formula  symmetry  case  theory  remark  formation energy [eV per atom]  experimental value
InB2P3  Cmcm  -  DFT-LDA  doubtful: it includes the strain energy of another functional's geometry  0.33  -
monoclinic Ba₂F₉FeIn  P2₁  -  PBE+U  -  -3.42  -
C15 MgZn2  Fd-3m  started as Fd-3m  MACE-MPA-0 (machine-learned potential)  -  -0.12  MgZn2 (MgZn2 type (C14), P63/mmc): formation enthalpy = -32.7 kJ/mol (298 K)
cubic CuIr  Pm3̄m  -  SevenNet-l3i5 (machine-learned potential)  -  0.29  -
orthorhombic Bi₂La  Cmce  -  DFT (PBEsol)  -  -0.75  -
tetragonal HfO₅W  I4mm  -  DFT (PBEsol)  doubtful: it includes the strain energy of another functional's geometry  -2.60  -
α-CdO₄S  -  -  DFT (PBEsol)  -  -1.46  formation enthalpy = -933.5 kJ/mol (298 K)
alpha-MoB2  P6/mmm  -  MACE-MPA-0 (machine-learned potential)  -  -0.29  formation enthalpy = -96.3 kJ/mol (hexagonal, 298 K)
cubic CsCuMoS₄  F4̄3m  -  SCAN  doubtful: it includes the strain energy of another functional's geometry  -0.68  -
alpha-Bi₂Mg₃  -  -  PET-MAD-S 1.6 (machine-learned potential)  -  -0.32  formation enthalpy = -126.8 kJ/mol, or -0.2628 eV/atom
rhombohedral ErSeTeTl  R3m  -  r2SCAN meta-GGA  doubtful: it includes the strain energy of another functional's geometry  -1.47  -
L12 ZnPt3  Pm-3m  -  AM05  -  -0.32  -
Sn2GeSi  P-4m2  -  r2SCAN+SOC  -  0.10  -
MgO  -  -  PBE+D3(BJ)  -  -2.83  formation enthalpy = -143.84 kcal/mol (periclase)
Pb4SeTe3  R-3m  -  PET-MAD-S 1.6 (machine-learned potential)  -  -0.56  -
triclinic Hf₃N₆Ti₂Zr  P1̄  -  PET-OMat-S (machine-learned potential)  -  -1.78  -
hexagonal SeTi  P6₃/mmc  -  DFT (PBE)  -  -1.09  SeTi (phase not stated): formation enthalpy = -222 kJ/mol, or -1.15 eV/atom (298.15 K, provisional value, uncertainty 42 kJ/mol, phase homogeneity range uncertain, calorimetry)
SiO2  P6222  -  SevenNet-l3i5+D3(BJ) (machine-learned potential)  -  -2.81  SiO2 (alpha quartz, P3121): formation enthalpy = -910.94 kJ/mol
NiAs-type CrSb  -  -  r2SCAN meta-GGA  doubtful: it includes the strain energy of another functional's geometry  -0.07  formation enthalpy = -6 kJ/mol (give or take 0.028, at 298 K, by direct synthesis calorimetry)
Mg3Cu3S5Se  P3m1  -  r2SCAN meta-GGA  -  -0.88  -
monoclinic GaNbO₈Rb₈  C2/m  -  DFT-LDA  doubtful: it includes the strain energy of another functional's geometry  -1.62  -
monoclinic GeO₈TiZr₂  C2/m  -  DFT (PBEsol)  -  -2.89  -
tetragonal GeHfO₄  P4/nbm  -  r2SCAN meta-GGA  -  -2.86  -
trigonal S₈TaTi₃  P3̄m1  -  DFT-LDA  -  -1.40  -